First-principles data

wurtzite LiI, -2.25% equibiaxial strain in (0001) by PBE+D3 -> mean clamped-ion dielectric constant 3.293, isotropically averaged refractive index n(λ → ∞) 1.815, optical birefringence (extraordinary minus ordinary) 0.003 [experiment: unstrained LiI (Fm-3m): electronic permittivity 3.8 (tabulated), refractive index 1.96 (at 470 nm, Eu-activated)]
h-BN-type MgO by DFT (PBE) -> mean clamped-ion dielectric constant 3.014 [experiment: MgO (cubic, Fm-3m): electronic permittivity 2.964]
CdSe in F4̄3m, #216, with the lattice vectors of CdS by DFT (PBEsol) (remark: doubtful) -> mean clamped-ion dielectric constant 8.102, isotropically averaged refractive index n(λ → ∞) 2.846 [experiment: unstrained CdSe (P63mc): electronic permittivity 6.4, refractive index 2.6]
GaAl₂N₃ in P6₃mc, #186 by AM05 -> mean clamped-ion dielectric constant 4.898, isotropically averaged refractive index n(λ → ∞) 2.213, optical birefringence (extraordinary minus ordinary) 0.044 [experiment: GaAl2N3 (alloy, P63mc): refractive index 2.174 (film, in the basal plane, prism coupling at 632.8 nm)]
NaCl-type SrS by DFT-LDA -> mean clamped-ion dielectric constant 4.901, isotropically averaged refractive index n(λ → ∞) 2.214, optical birefringence (extraordinary minus ordinary) 0.000 [experiment: electronic permittivity 4.4 (rock-salt), refractive index 2.107 (at 589 nm, tabulated sodium D-line value)]
h-ScN by DFT (PBEsol) (remark: doubtful) -> mean clamped-ion dielectric constant 8.320, isotropically averaged refractive index n(λ → ∞) 2.884 [experiment: ScN (Fm-3m): electronic permittivity 8.3 (film, spectroscopic ellipsometry), refractive index 2.46]
SnSi₄C₅ in I4̄m2, #119 by DFT (PBE) (remark: doubtful) -> mean clamped-ion dielectric constant 7.585, isotropically averaged refractive index n(λ → ∞) 2.754
InSc₂BN₄ in Cm, #8, +0.75% equibiaxial strain in (010) by DFT (PBEsol) (remark: doubtful) -> mean clamped-ion dielectric constant 8.272, isotropically averaged refractive index n(λ → ∞) 2.876